Simulation summary

Calculations on a sheet of WMoS4 (+3% biaxial strain in its plane) with GFN1-xTB (tight binding) yield an energy relative to the unstrained cell of 19.80 meV/atom and a mean in-plane stress, positive in tension of 3.299 N/m.
With DFT (PBE), we obtain for Mg3SSe2 (I-4m2, no. 119) a mean electron mass of 0.22 m_e.
Calculations on CuWK2F6 (Fm-3m, no. 225) with DFT (PBEsol) (remark: doubtful) yield a hole mass (harmonic mean over directions) of 4.629 m_e.
With MACE-MPA-0 (machine-learned potential), we obtain for AsNiO3 (R-3c, no. 167) (remark: not the ground state; doubtful: it relaxed to a cell whose proportions differ from the given one's by over 8%) an elastic constant C44 of 54.26 GPa, a Poisson's ratio (Hill average) of 0.312, a longitudinal speed of sound in a polycrystal of 6.253 km/s, a transverse speed of sound in a polycrystal of 3.266 km/s and an elastic Debye temperature of 483.6 K.
Calculations on Au (+1.6% biaxial strain in the (001) plane, other dimensions held) with DFT (PBE) yield a density of states within about 0.2 eV of the Fermi level of 0.288 states/eV per atom and a mean Fermi velocity of 13.31 10⁵ m/s.
Calculations on Sn3PtS8 (R-3m) with DFT (PBEsol) yield a bulk modulus of 43 GPa.
Calculations on In3Lu (Pm-3m, no. 221) with DFT (PBEsol) yield a lowest optical phonon at the zone centre (negative if imaginary) of 90.09 cm⁻¹.
Calculations on Ni2PtCo (P4mm, no. 99) with rSCAN (remark: doubtful: it includes the strain energy of another functional's geometry) yield an energy of formation of -0.02 eV/atom.
Calculations on RuCoNi2Si8 (Cmmm) (+2.25% biaxial strain in the (001) plane) with DFT (r2SCAN) yield a computed band gap of 0.00 eV.
With optB86b-vdW, we obtain for Ti2PbSr3O9 (P-3m1, no. 164) a hole mass (harmonic mean over directions) of 1.117 m_e.
Calculations on ReSSe (R3m, no. 160) with PBE+D3(BJ) yield a density of states within about 0.2 eV of the Fermi level of 0.715 states/eV per atom, a mean Fermi velocity of 3.402 10⁵ m/s, a shear modulus (Hill average) of 26.87 GPa, a Young's modulus (Hill average) of 69.31 GPa, an elastic constant C11 of 142.6 GPa and an elastic constant C12 of 7.14 GPa.
With HSE06@PBE, we obtain for HfSn2GeP4 (Cm, no. 8) a computed band gap of 1.03 eV.
Calculations on VBaO2S (P4/mmm, no. 123) with RPBE (remark: doubtful) yield a volume of 16.3 Å³/atom.
With DFT (PBE), we obtain for PbZn2S2Se (P3m1) a hole mass (harmonic mean over directions) of 1.883 m_e.
Calculations on Zn2Na2O3 (P21/c, no. 14) with CHGNet 0.3.0 (machine-learned potential) yield a volume of 13.4 Å³/atom. Measurements on it find a volume of 12.91 Å³/atom (diffraction).
With vdW-DF-cx, we obtain for vacancy-ordered double perovskite SnCs2Cl6 (+2.4% biaxial strain in the (001) plane, other dimensions held) a computed band gap of 2.25 eV. In experiments on unstrained SnCs2Cl6 (cubic vacancy-ordered double perovskite, Fm-3m), the optical gap is 3.97 eV (powder, UV-visible reflectance/absorption).
With DFT (r2SCAN), we obtain for SnCdCu2O4 (I4mm, no. 107) a lattice constant a of 5.543 Å, a lattice constant c of 6.634 Å, a density of 6.879 g/cm³ and a mean distance to the nearest neighbour of 2.048 Å.
With DFT (PBEsol), we obtain for zinc-blende HgSe (F-43m, no. 216) a density of 7.998 g/cm³, a mean distance to the nearest neighbour of 2.661 Å, a lattice constant a of 6.146 Å and a mean distance from the Se site to its 4 nearest neighbours of 2.661 Å. When it is measured, the density is 8.26 g/cm³ (cubic) and a = 6.084 Å (zincblende, 298 K).
Calculations on SnGe2SiO8 (Pmmm) (+0.75% biaxial strain in the (001) plane) with DFT (PBE) yield a lowest optical phonon at the zone centre (negative if imaginary) of 118.4 cm⁻¹.
With DFT (PBE), we obtain for Mg3Al4 (C2/m) (+2% biaxial strain in the (001) plane) a density of states at the Fermi level of 0.379 states/eV per atom.
Calculations on GaYN2 (P3m1) with DFT (PBE) yield a volume of 15.1 Å³/atom.
With PET-OMAD-S (machine-learned potential), we obtain for Ni6GeSi (P4/mmm) (-1% biaxial strain in the (001) plane) an energy relative to the unstrained cell of 2.223 meV/atom and a mean in-plane stress, positive in tension of -3.448 GPa.
With PBE0@PBE, we obtain for Cd2ZnF2Br4 (Immm, no. 71) a computed band gap of 3.66 eV.
With DFT (PBE), we obtain for Ni2RuSi6 (P-3m1, no. 164) a volume of 14.0 Å³/atom.
Calculations on Zr2Hf2S7Se (Cm, no. 8) with DFT (r2SCAN) yield a mean electron mass of 0.33 m_e.
Calculations on W2S3Te (P3m1, no. 156) with PBE+D3(BJ) yield an energy of formation of -0.68 eV/atom.
With hybrid DFT (HSE06), we obtain for TiHfO4 (P-421m, no. 113) (+2.4% biaxial strain in the (001) plane) a computed smallest direct gap of 4.093 eV.
With DFT (PBEsol), we obtain for SnGe2Te3 (P-3m1) a volume of 27.3 Å³/atom.
Calculations on rock-salt YS (Fm-3m, no. 225) (at 3 GPa) with DFT (PBEsol) yield a volume of 19.8 Å³/atom. Measurements on YS (Fm-3m) at ambient pressure find a volume of 20.65 Å³/atom (diffraction).
With HSE06@PBE, we obtain for KInTe2 (I4/mcm) (on the lattice of TlInTe2) a computed smallest direct gap of 1.895 eV.
Calculations on CoFe (P-6m2) with DFT (PBE) yield a density of states within about 0.2 eV of the Fermi level of 1.498 states/eV per atom, a mean Fermi velocity of 2.254 10⁵ m/s, a spin polarisation near the Fermi level of -68.97 % and a largest spin moment on one atom of 2.450 μB. When CoFe (ordered CsCl type, Pm-3m) is measured, the ordered moment is 3.05 μB (for Fe, approximate).
With DFT (PBE), we obtain for MoWO6 (P21, no. 4) (+3% uniaxial strain along [100]) (remark: doubtful) a hole mass (harmonic mean over directions) of 2.768 m_e.